O8ScV2Y in I-4m2, #119 by r²SCAN => formation energy -3.21 eV/atom
Ag2Mg9Sr in I41/amd, #141 by r²SCAN => magnetic moment 0.00 μB/atom
B4CoFe3 in Pm, #6, (012) surface by r²SCAN => adsorption energy of F by r2SCAN -0.847 eV
B2CaIr2 in Fddd, #70, (111) surface by the study of adsorption in HSE06 (starting from r2SCAN's structures) => adsorption energy of H by HSE06 -1.22 eV, adsorption energy of S by HSE06 -2.223 eV, adsorption energy of H less that of S by HSE06 1.00 eV
F5SbSr in Pbcm, #57, (100) surface by r2SCAN+rVV10 => surface energy 0.45 J/m2
Be8LiMg6P32RhSi16 in P1, #1 by r²SCAN => formation energy -0.40 eV/atom
BaCa6O17P4 in R-3m, #166 by HSE06 => calculated least direct gap 6.07 eV, calculated band gap with spin-orbit coupling 6.07 eV
HoK3O8P2 in P21/m, #11 by r²SCAN (remark: 4f moments left out) => magnetic moment 0.00 μB/atom
B6O18RhSr6Y in R-3, #148 by r²SCAN => shear modulus 48 GPa, Young's modulus 123 GPa
Lu12NbO28Sb3 in C2/m, #12 by r2SCANh => formation energy -3.32 eV/atom
Zr3N4 in Pnma by r2SCANh => magnetic moment 0.00 μB/atom
Lu2W3O12 in Pbcn by r2SCAN+U ΔSCF, scaled to measurement => estimated energy of Ce³⁺'s lowest 4f-5d absorption 3.50 eV
ordered Hg0.75Cd0.25Se in Pmn21, #31, (010) surface by r2SCAN+rVV10 => surface energy 0.27 J/m2
BiLiS2 in R-3m, #166 by r2SCAN+rVV10 => volume 21.2 Å³/atom
wolframite-type InNbO4 by HSE06 => calculated least direct gap 5.02 eV, calculated band gap with spin-orbit coupling 4.86 eV, density 6.26 g/cm³, energy above competing phases -42 meV/atom
Bi2Sc3Te in P63/mmc, #194 by r²SCAN => shear modulus 38 GPa, Young's modulus 95 GPa
GeO6TeZn in P312, #149 by a hybrid's calculation of manganese's light (HSE06 ΔSCF on r2SCAN+U's structure, scaled to measurement) => energy of Mn²⁺'s emission 2.05 eV
PrVO4 in P21/c by r²SCAN (remark: 4f levels left out) => calculated band gap 3.89 eV [measured: PrVO4 (I41/amd): band gap = 3.06 eV (optical absorption)]
Au4In3Li2 in C2/m, #12, (310) surface by r²SCAN => surface energy 0.49 J/m2
Ba2Si5N8 in Pmn21 by DD-RSH-CAM with spin-orbit coupling => calculated band gap 4.90 eV [measured: optical gap = 4.43 eV (at an unstated temperature, by diffuse reflection, on a powder)]
CoMgOS in P63mc, #186 by r2SCAN+rVV10 => volume 14.1 Å³/atom
Heusler GaRu2Ta in Fm-3m, #225, (110) surface by r2SCAN+rVV10 => work function 4.65 eV
Br6Li2Re in P-31m, #162 by r2SCAN+rVV10 => bulk modulus 16 GPa
Na3AgSe2 in Ibam by r²SCAN => formation energy -1.00 eV/atom
Ba2La2O5 in Pbam, #55 by r²SCAN => bulk modulus 70 GPa
Cd3STe2 in P3m1, #156 by HSE06 => calculated band gap 0.99 eV
Co2Er2Fe in Cmce, #64, (010) surface by r²SCAN => work function 3.00 eV
pyrochlore O7Sc2Si2 in Fd-3m, #227 by r²SCAN => volume 9.1 Å³/atom [measured: O7Sc2Si2 (C2/m): volume = 11.47 Å³/atom (diffraction)]
SiTe4Zn2 in I-42m, #121 by r2SCAN+rVV10 => volume 29.9 Å³/atom
Ni8Sn in I4/mmm, #139, elements: metals by r²SCAN => energy of the cheapest swap of two unlike atoms 0.03 eV
Bi2SbTe3 in P-3m1, #164 by r²SCAN => formation energy -0.22 eV/atom
chalcopyrite As2MgSi by r²SCAN => formation energy -0.42 eV/atom